Simulation summary

With r2SCAN+D3(BJ), we obtain for HgP2 [P63/mmc] (under 8 GPa pressure) (remark: doubtful: it relaxed to a cell whose proportions differ from the given one's by over 8%; without LO-TO splitting) a highest-frequency Γ mode without LO–TO splitting of 500 1/cm. Calculations on Eu2CdBi2 [Cmc21] with PBEsol (remark: without LO-TO splitting) yield a highest-frequency Γ mode without LO–TO splitting of 131 1/cm. With rVV10, we obtain for ordered GeS1.25Se0.75 [Pm] (in the Pt4S5Se3 lattice) (remark: without LO-TO splitting) a highest-frequency Γ mode without LO–TO splitting of 303 1/cm. Calculations on Rb2TlKH4 [Cmmm] (in the CsRb2KH4 lattice) with rev-vdW-DF2 (remark: without LO-TO splitting) yield a highest-frequency Γ mode without LO–TO splitting of 720 1/cm. Calculations on TiCu3S4 [I-42m] with PET-MAD-S 1.6 (machine-learned potential) (remark: without LO-TO splitting) yield a highest-frequency Γ mode without LO–TO splitting of 387 1/cm. Calculations on GeSbSe3 [R-3] (on the lattice of SiSbSe3) with rVV10 (remark: without LO-TO splitting) yield a highest-frequency Γ mode without LO–TO splitting of 294 1/cm. With MACE-MPA-0+D3(BJ) (machine-learned potential), we obtain for Ca4ZnO5 [I4] (remark: without LO-TO splitting) a highest-frequency Γ mode without LO–TO splitting of 441 1/cm. With EAM (force field), we obtain for CoPt2Ni [P4/mmm] (remark: without LO-TO splitting) a highest-frequency Γ mode without LO–TO splitting of 245 1/cm. With PBEsol, we obtain for ordered Cd0.4Hg0.4Zn0.2S [R3m] (under biaxial strain of +0.75% in the (0001) plane) (remark: without LO-TO splitting) a highest-frequency Γ mode without LO–TO splitting of 317 1/cm. With PBEsol, we obtain for wurtzite indium phosphide [P63mc] (-1.6% uniaxial deformation along [11-20]) (remark: without LO-TO splitting) a highest-frequency Γ mode without LO–TO splitting of 329 1/cm. In experiments on unstrained InP (zinc blende (B3), F-43m), the highest zone-centre phonon is 306.9 cm⁻¹ (confocal micro-Raman). With rVV10, we obtain for WPt2Se4Te2 [C2/m] (remark: without LO-TO splitting) a highest-frequency Γ mode without LO–TO splitting of 194 1/cm. Calculations on rutile MoO2 [P42/mnm] with SevenNet-l3i5 (machine-learned potential) (remark: without LO-TO splitting) yield a highest-frequency Γ mode without LO–TO splitting of 816 1/cm. When MoO2 (monoclinic, P21/c) is measured, the highest zone-centre phonon is 740 cm⁻¹ (film, Raman spectroscopy). Calculations on Pb4CdSTe4 [R-3m] ((0001) biaxial strain, ε∥ = +1.6%, ε⊥ = 0) with HSE06 (remark: without LO-TO splitting) yield a highest-frequency Γ mode without LO–TO splitting of 182 1/cm. Calculations on Ca3MgO [Pm-3m] with SevenNet-l3i5 (machine-learned potential) (remark: without LO-TO splitting) yield a highest-frequency Γ mode without LO–TO splitting of 231 1/cm. Calculations on ordered Cd0.25Zn0.5Hg0.25Se0.25Te0.75 [Cm] with LDA (remark: without LO-TO splitting) yield a highest-frequency Γ mode without LO–TO splitting of 194 1/cm. Calculations on InGaAlP3 [P3m1] (under biaxial strain of +1.5% in the (0001) plane) with r2SCAN (remark: without LO-TO splitting) yield a highest-frequency Γ mode without LO–TO splitting of 437 1/cm. With AM05, we obtain for LiZnSbO4 [I-4] (remark: without LO-TO splitting) a highest-frequency Γ mode without LO–TO splitting of 688 1/cm. With HSE06, we obtain for BaMgAl3 [I-4m2] (-1% uniaxial deformation along [100]) (remark: without LO-TO splitting) a highest-frequency Γ mode without LO–TO splitting of 317 1/cm. With r2SCAN, we obtain for In3AlP3Bi [R3m] (remark: without LO-TO splitting) a highest-frequency Γ mode without LO–TO splitting of 368 1/cm. With HSE06, we obtain for HfCuAg3Zn [R3m] (remark: without LO-TO splitting) a highest-frequency Γ mode without LO–TO splitting of 298 1/cm. With PBEsol, we obtain for Na3TeH [Pm-3m] (remark: without LO-TO splitting) a highest-frequency Γ mode without LO–TO splitting of 718 1/cm. With r2SCAN, we obtain for Pb2GeSn [P3m1] (-2.4% biaxial strain in the (0001) plane) (remark: without LO-TO splitting) a highest-frequency Γ mode without LO–TO splitting of 187 1/cm. Calculations on Ba2RuZnN [P4/mmm] with HISS+SOC (remark: without LO-TO splitting) yield a highest-frequency Γ mode without LO–TO splitting of 636 1/cm. With HSE06, we obtain for Hf2GeN [P63/mmc] (+2.4% biaxial strain in the (0001) plane, other dimensions held) (remark: without LO-TO splitting) a highest-frequency Γ mode without LO–TO splitting of 500 1/cm. With HSE06, we obtain for Y3As2Bi [P-3m1] (remark: without LO-TO splitting) a highest-frequency Γ mode without LO–TO splitting of 208 1/cm. Calculations on GeSiCSn [Cc] (under 2.5 GPa pressure) with r2SCAN (remark: without LO-TO splitting) yield a highest-frequency Γ mode without LO–TO splitting of 753 1/cm. Calculations on ordered AgBiSe0.5Te1.5 [C2/m] with PBEsol (remark: without LO-TO splitting) yield a highest-frequency Γ mode without LO–TO splitting of 139 1/cm. With CHGNet 0.3.0 (machine-learned potential), we obtain for Ga4BAs5 [I-4m2] (+2% uniaxial deformation along [100]) (remark: without LO-TO splitting) a highest-frequency Γ mode without LO–TO splitting of 341 1/cm. Calculations on SrNi [P63/mmc] with HSE03 (remark: without LO-TO splitting) yield a highest-frequency Γ mode without LO–TO splitting of 237 1/cm. With r2SCAN, we obtain for Zr2Ag3Ge [Pmm2] (in the Zr2Zn3Ge lattice) (remark: without LO-TO splitting) a highest-frequency Γ mode without LO–TO splitting of 313 1/cm. With optPBE-vdW, we obtain for hexagonal InFeO3 [P63/mmc] (under 3 GPa pressure) (remark: not the ground state; doubtful; without LO-TO splitting) a highest-frequency Γ mode without LO–TO splitting of 664 1/cm. With r2SCAN, we obtain for beta-beryllium oxide (under biaxial strain of +4.5% in the (110) plane) (remark: without LO-TO splitting) a highest-frequency Γ mode without LO–TO splitting of 937 1/cm. Experimentally, unstrained BeO (bromellite, P63mc) has a highest zone-centre phonon of 1097 cm⁻¹ (Raman).